Computed values

When triclinic Hf$_2$CO$_2$ (P-1) is calculated with r²SCAN+rVV10, the magnetization M is 0.00 μB/atom.
When the (10-10) trigonal Nb$_4$V$_3$Mn$_{11}$ surface (P-3m1) is calculated with r2SCAN, the surface energy σ is 2.21 J/m².
When o-Zr$_3$N$_4$ is calculated with r2SCAN, the volume per atom is 12.2 A^3/atom. In experiments on Zr3N4 (I-43d), the volume is 10.94 Å³/atom (diffraction).
When monoclinic CuGaGeP$_3$ (P2$_1$/c) is calculated with r²SCAN+rVV10, the crystallographic density D$_x$ is 4.36 g/cc, the formation energy with respect to competing phases is 74 meV per atom and the crystal binding energy relative to isolated atoms is 3.84 eV per atom.
When orthorhombic La$_2$Tc$_3$O$_9$ (Imma) is calculated with HSE06, the theoretical E$_g$ (direct) is 2.59 eV, the crystallographic density D$_x$ is 6.56 g/cc and the formation energy with respect to competing phases is 36 meV per atom.
When cubic Co$_3$Ni$_{20}$B$_6$ (Fm-3m) (double counting: fixed, bands: r2scan, kelvin: 600) is calculated with r²SCAN+DMFT at 600 K with a fixed double counting, paramagnetic, the gap in the paramagnetic DMFT spectral function is 0.0 eV, the maximum persistent local moment μ$_{loc}$ (one Cartesian component, paramagnetic DMFT) is 1.50 μB and the maximum instantaneous local moment along a single axis (DMFT) is 1.82 μB.
We ran r2SCAN on orthorhombic BiAlO$_3$ (Pna2$_1$) (without spin polarization) and found that its crystallographic density D$_x$ is 5.77 g/cc and its crystal binding energy relative to isolated atoms is 5.10 eV per atom. Measurements on BiAlO3 (perovskite, R3c) find a density of 8.201 g/cm³ (from unit-cell volume).
When tetragonal W$_{19}$MoSi$_4$ (P4/mmm) is calculated with r2SCAN, the magnetization M is 0.00 μB/atom.
When orthorhombic InVO$_4$ (Pmc2$_1$) (without spin polarization) is calculated with r2SCAN, the formation energy is -2.05 eV per atom.
We ran HSE06 on inverse spinel MgIn$_2$S$_4$ (Imma) and found that its theoretical E$_g$ (direct) is 1.98 eV.
When orthorhombic Ti$_4$C (Cmce) is calculated with r2SCAN, the crystallographic density D$_x$ is 4.47 g/cc, the formation energy with respect to competing phases is 80 meV per atom, the crystal binding energy relative to isolated atoms is 5.64 eV per atom and the density of states at the Fermi level is 0.60 per eV per atom.
When orthorhombic PdO$_2$ (Pbcn) is calculated with r²SCAN+U, the theoretical E$_g$ (direct) is 0.50 eV.
We ran an independent-particle absorption spectrum (r²SCAN, shifted to G0W0's gap) on orthorhombic Ga$_3$AlN$_4$ (Pmn2$_1$) (gap: G0W0, wavelength: 589, thickness: 500) and found that its theoretical absorption onset offset E$_{onset}$ − E$_g$ is 0.01 eV, its optical constant n at 589 nm is 2.17 and its birefringence value (Δn) at λ = 589 nm is 0.027.
We ran r²SCAN+U on ZrV3O9 (Cc) and found that its G is 24 GPa and its Young's modulus (Y) is 59 GPa.
We ran r²SCAN+rVV10 on tetragonal ZnAlPO (P4/nmm) and found that its volume per atom is 15.1 A^3/atom.
We ran r2SCAN on cubic Pd$_2$HgPb (Fm-3m) and found that its theoretical VBM–CBM gap is 0.00 eV.
When Mn6Ga2Ge (C2/m) is calculated with r2SCAN, the bulk modulus is 84 GPa.
We ran r2SCAN on monoclinic InGa$_2$AlO$_6$ (P2$_1$/m) and found that its theoretical VBM–CBM gap is 2.91 eV.
When the (110) orthorhombic AgInS$_2$ surface (Pna2$_1$) is calculated with r2SCAN (remark: may be polar), the surface energy σ is 0.46 J/m².
When trigonal Cu$_2$CoSe$_3$ (P321) is calculated with r²SCAN+rVV10, the formation energy is -0.23 eV per atom.
We ran r2SCAN on hexagonal Sc$_{10}$Mg$_2$Co$_7$B$_{16}$ (P6/mmm) and found that its crystallographic density D$_x$ is 4.47 g/cc, its formation energy with respect to competing phases is 120 meV per atom, its crystal binding energy relative to isolated atoms is 5.58 eV per atom and its density of states at the Fermi level is 0.37 per eV per atom.
When Cs2LaF5 (Pnma) is calculated with PBE0 (remark: the crystal is unstable), the pyrohydrolysis reaction energy (HF release) is 0.88 eV per HF.
We ran r²SCAN+rVV10 on HfO(C2O4) (R-3m) and found that its volume per atom is 16.1 A^3/atom.
We ran r2SCAN on tetragonal MnGa$_2$ (P4/mmm) and found that its maximum local moment m$_{max}$ is 3.45 μB, its magnetic polarization J is 0.00 T, its absolute value of the spin polarization at E$_F$ is 0.00 % and its lowest energy among non-FM spin configurations, referenced to FM is -6 meV per magnetic atom.